First-principles data

We ran CAM-B3LYP on Fe2B2O5 (P-1) (lattice parameters and atomic positions from r2SCAN+U) and found that its calculated minimum direct band gap is 7.13 eV. As measured, it has a band gap of 3.6 eV (absorption edge from diffuse reflectance). We ran r2SCAN meta-GGA on AgTlCs2Br6 (Fm-3m) and found that its cell volume per atom is 34.7 A^3/atom. We ran r2SCAN+rVV10 on GaBr3 (P21/c) and found that its cohesive energy is 2.78 eV/atom. Experiment gives GaBr3 (phase not stated) a cohesive energy of 2.64 eV per atom (heats of formation). We ran r2SCAN+D3 on Cr5Ge3 (I4/mcm) and found that its cell volume per atom is 14.3 A^3/atom.